First-principles data

Compound	Space group	System	Theory	Remark	Result	expt.
ordered Si$_{0.5}$Ge$_{0.5}$C	P$\bar{6}$m2	-2.25% equibiaxial strain in (10$\bar{1}$0), other strain components zero	DFT-HSE06	doubtful: it includes the strain energy of another functional's geometry	strain energy 9.069 meV atom⁻¹	-
O$_{3}$TiY	Pm$\bar{3}$m	-	PBE+U	-	V/N 11.8 A^3/atom	O3TiY (Pnma): volume 11.55 Å³/atom (293 K, diffraction)